Simulation summary

iron oxychloride (FeOCl) (#87) / r²SCAN+rVV10 / ΔE$_{f}$: -1.46 eV/atom; vs measured: FeOCl (rhombic, Pmmn): formation enthalpy -408.4 kJ/mol (298 K)
MnTi$_{2}$S$_{6}$ (#164) / r²SCAN+rVV10 / energy separation between spin-up and spin-down conduction band minima: 0.00 eV
MnNa2H2O (Cc) / DFT-r2SCAN / average volume per atom: 12.3 A^3/atom
Rb$_{4}$EuSi$_{2}$Te$_{6}$ (#5) / DFT-PBE / magnetization M: 0.54 μB/atom
BaCd(SO$_{4}$)$_{2}$ (#165) / DFT-HSE06 / calculated bandgap: 6.37 eV
BeCo(SeO$_{3}$)$_{2}$ (#5) / r²SCAN+U / magnetization M: 0.00 μB/atom
MnSe$_{2}$O$_{5}$ (#15) / PBEsol+DMFT at 600 K, paramagnetic / largest equal-time local moment ⟨m_z²⟩^(1/2) from dynamical mean-field theory (DMFT): 4.87 μB / max. long-lived local moment m$_{z}$ (DMFT, PM phase): 4.9 μB / E$_{g}$ (DMFT, paramagnetic): 3.3 eV
YMn2GaGe (I4mm) / DFT-r2SCAN / ΔE$_{f}$: -0.56 eV/atom
K$_{2}$CuFeF$_{6}$ (#225) / DFT-HSE06 / calculated smallest direct band-gap energy E$_{g}$,dir: 1.37 eV
Ni$_{3}$Pb$_{2}$S$_{2}$ (#199) / DFT-r2SCAN / average volume per atom: 18.5 A^3/atom; vs measured: Ni3Pb2S2 (R-3m): volume 17.51 Å³/atom (diffraction)
BiSbTe$_{3}$ (#160) / r²SCAN+D3 / calculated density: 6.99 g/cm^3 / decomposition energy (negative if stable): 2 meV/atom
Ca$_{3}$B$_{2}$O$_{4}$F$_{4}$ (#5) / DFT-HSE06 / calculated smallest direct band-gap energy E$_{g}$,dir: 7.52 eV